Simulation summary

Calculations on orthorhombic SiS2 (Ibam) (biaxially strained by +1.6% in the (001) plane) with PBE+D3(BJ) (remark: without LO-TO splitting) yield a maximum zone-center phonon frequency (no LO-TO splitting) of 612 cm^-1. In experiments on unstrained SiS2 (bulk chain structure of edge-sharing tetrahedra, Ibam), the highest zone-centre phonon is 630 cm⁻¹ (Raman).
Calculations on Sn2GeSiO8 (C2/m) with rigid-ion Morse (force field) (remark: without LO-TO splitting) yield a maximum zone-center phonon frequency (no LO-TO splitting) of 929 cm^-1.
Calculations on InGaO3 (R-3c) with PBE (remark: without LO-TO splitting) yield a maximum zone-center phonon frequency (no LO-TO splitting) of 626 cm^-1.
With PBEsol, we obtain for wurtzite MgO (P6_3mc) (sheared by +2.25% between the [1-100] and [11-20] axes) (remark: without LO-TO splitting) a maximum zone-center phonon frequency (no LO-TO splitting) of 529 cm^-1. Measurements on unstrained MgO (rocksalt, Fm-3m) find a highest zone-centre phonon of 396 cm⁻¹ (single crystal, 300 K, infrared spectroscopic ellipsometry).
Calculations on Si2GeSn (P-4m2) with PBE (remark: without LO-TO splitting) yield a maximum zone-center phonon frequency (no LO-TO splitting) of 367 cm^-1.
With LDA, we obtain for NiZnSn2 (P-3m1) (-1% biaxial strain in the (0001) plane) (remark: without LO-TO splitting) a maximum zone-center phonon frequency (no LO-TO splitting) of 252 cm^-1.
With MACE-MPA-0 (machine-learned potential), we obtain for K3PCl6 (Fm-3m) (remark: without LO-TO splitting) a maximum zone-center phonon frequency (no LO-TO splitting) of 280 cm^-1.
Calculations on BiSbO2Se2 (Cmmm) with MACE-MPA-0 (machine-learned potential) (remark: doubtful: it relaxed to a cell whose proportions differ from the given one's by over 8%; without LO-TO splitting) yield a maximum zone-center phonon frequency (no LO-TO splitting) of 466 cm^-1.
With PET-OMat-S (machine-learned potential), we obtain for Ti2Pt2AlP (R3m) (remark: without LO-TO splitting) a maximum zone-center phonon frequency (no LO-TO splitting) of 320 cm^-1.
Calculations on Ba3HfTi2O9 (P4/mmm) with MACE-MPA-0 (machine-learned potential) (remark: without LO-TO splitting) yield a maximum zone-center phonon frequency (no LO-TO splitting) of 724 cm^-1.
With PET-OMat-S (machine-learned potential), we obtain for NiCuAl (F-43m) (constrained to the PtCuAl lattice) (remark: without LO-TO splitting) a maximum zone-center phonon frequency (no LO-TO splitting) of 211 cm^-1.
Calculations on YTiAl2O6 (I-42m) with PBE (remark: without LO-TO splitting) yield a maximum zone-center phonon frequency (no LO-TO splitting) of 781 cm^-1.
Calculations on antifluorite Li2Se with PBEsol (remark: without LO-TO splitting) yield a maximum zone-center phonon frequency (no LO-TO splitting) of 352 cm^-1.
Calculations on LaScGa2O6 (P4/mmm) with PBE (remark: without LO-TO splitting) yield a maximum zone-center phonon frequency (no LO-TO splitting) of 790 cm^-1.
With PBEsol, we obtain for Be2Ge (Fm-3m) ((110) in-plane biaxial strain of +2.25%, no out-of-plane cell relaxation) (remark: without LO-TO splitting) a maximum zone-center phonon frequency (no LO-TO splitting) of 369 cm^-1.
Calculations on WMoN2 (Pnnm) with PET-OMat-S (machine-learned potential) (remark: without LO-TO splitting) yield a maximum zone-center phonon frequency (no LO-TO splitting) of 608 cm^-1.